Calculated properties

Experimentally, Cs2HfF6 (P-3m1) has a volume of 19.65 Å³/atom (diffraction). r2SCAN+rVV10 gives Cs2HfF6 (space group #164) an atomic volume of 19 Å3/atom.
DFT (r2SCAN) gives NaBeAlO3 (space group #9) a density of 2.98 g cm⁻³, a decomposition energy ΔEd (compound minus competing phases) of 42 meV per atom and an energy of cohesion of 5.66 eV atom⁻¹.
r2SCAN+U predicts that CuMoF6 (space group #2) has a density of 4.41 g cm⁻³ and a decomposition energy ΔEd (compound minus competing phases) of -25 meV per atom.
hybrid DFT (HSE06) gives Bi2Be2O5 (space group #15) a magnetic moment of 0.0 Bohr magnetons per atom.
r2SCAN+U predicts that Li2Mn(SO4)F2 (space group #2) has an atomic volume of 11 Å3/atom.
r2SCAN+rVV10 gives Ca3La2Sn3 (space group #193) a theoretical VBM–CBM gap of 0.0 eV.
HSEsol predicts that AgAlSnSe4 (space group I-4) has a theoretical Eg^dir of 2.07 eV, a density of 5.12 g cm⁻³ and a decomposition energy ΔEd (compound minus competing phases) of 7 meV per atom.
DFT (r2SCAN) predicts that YMn2PdO6 (space group #71) has an atomic volume of 10 Å3/atom.
DFT-PBE predicts that Ta2Mo3B4 (space group #59) (ISPIN = 1) has a heat of formation of -0.6 eV atom⁻¹.
DFT (r2SCAN) predicts that BaBeTiO4 (space group #173) has a heat of formation of -3.2 eV atom⁻¹.
DFT (r2SCAN) predicts that W4MoGaB2 (space group I4/mcm) has a density of 14.91 g cm⁻³, a decomposition energy ΔEd (compound minus competing phases) of 64 meV per atom, an energy of cohesion of 6.78 eV atom⁻¹ and a D(EF) of 0.46 per eV per atom.
r2SCAN+U predicts that RbCo(SeO4)2 (space group #147) has a heat of formation of -1.1 eV atom⁻¹.
DFT (r2SCAN) gives SrMn2Sb2 (space group P-3m1) a density of 5.18 g cm⁻³ and an energy of cohesion of 3.35 eV atom⁻¹.
DFT (r2SCAN) gives Mn4CoRhGe4 (space group #25) a largest atom-resolved magnetic moment of 3.67 μB, a saturation magnetisation μ_0M_s of 0.00 T, a magnitude of the spin polarization at the Fermi level of 0.0 % and an energy of the lowest non-ferromagnetic order relative to the ferromagnetic state of -23 meV per magnetic atom.
G₀W₀@HSE06 predicts that CuMnF4 (space group C2/m) (start: HSE06) has an Eg (G0W0/HSE06) of 5.61 eV, a minimum spin-conserving direct band gap (HSE06+G0W0) of 5.74 eV, a CBM exchange splitting (G0W0, HSE06 starting point) of 1.26 eV and a valence band edge spin splitting (HSE06+G0W0) of 1.91 eV.
r2SCANh predicts that KMoO3 (space group #221) has a heat of formation of -2.2 eV atom⁻¹.
DFT-PBE gives Cs12Au2S5 (space group Imm2) a heat of formation of -0.9 eV atom⁻¹.
r2SCAN+rVV10 predicts that chalcopyrite LiInTe2 has a heat of formation of -0.7 eV atom⁻¹.
As measured, Mg2SiO4 (Pnma) has a volume of 10.34 Å³/atom (diffraction). DFT (r2SCAN) predicts that forsterite (Mg2SiO4) has an atomic volume of 10 Å3/atom.
DFT (r2SCAN) predicts that Na3(HSO4)(SO4)·H2O (space group #1) has a density of 2.28 g cm⁻³, a decomposition energy ΔEd (compound minus competing phases) of 30 meV per atom and an energy of cohesion of 4.09 eV atom⁻¹.
DFT (r2SCAN) predicts that Cu3ZnO4(AsO4) (space group R3m) has a largest atom-resolved magnetic moment of 0.94 μB, a saturation magnetisation μ_0M_s of 0.00 T and an energy of the lowest non-ferromagnetic order relative to the ferromagnetic state of -30 meV per magnetic atom.
DFT (r2SCAN) gives Ag5Gd2In3O10 (space group #166) a density of 7.15 g cm⁻³, a decomposition energy ΔEd (compound minus competing phases) of 36 meV per atom and an energy of cohesion of 4.56 eV atom⁻¹.
DFT (r2SCAN) predicts that Na5Ir3O12 (space group R-3) has a largest atom-resolved magnetic moment of 0.22 μB, a saturation magnetisation μ_0M_s of 0.10 T, a magnitude of the spin polarization at the Fermi level of 100 % and an energy of the lowest non-ferromagnetic order relative to the ferromagnetic state of 5 meV per magnetic atom.
r2SCAN+rVV10 gives Tl6InAs3 (space group #11) an atomic volume of 29 Å3/atom.
DFT (r2SCAN) gives Co5Ga4Ge3 (space group #166) an atomic volume of 13 Å3/atom.
DFT-PBE predicts that Cs3K2NaSb2 (space group Pmc21) has a magnetic moment of 0.0 Bohr magnetons per atom.
r2SCAN+rVV10 predicts that Ba3MnO4 (space group #4) has an atomic volume of 19 Å3/atom.
r2SCAN+rVV10 predicts that EuBiO4 (space group #15) has a magnetic moment of 0.0 Bohr magnetons per atom.
DFT (r2SCAN) gives Mg2VMoO6 (space group #146) a largest atom-resolved magnetic moment of 1.20 μB, a saturation magnetisation μ_0M_s of 0.00 T and an energy of the lowest non-ferromagnetic order relative to the ferromagnetic state of -5.2 meV per magnetic atom.
DFT (r2SCAN) gives CaMnNi2P2 (space group #164) a heat of formation of -0.8 eV atom⁻¹.
r2SCAN+U gives Na2NiFe2O5 (space group #160) an atomic volume of 10 Å3/atom.
hybrid DFT (HSE06) predicts that RaPdI4 (space group #14) has a theoretical VBM–CBM gap of 2.2 eV.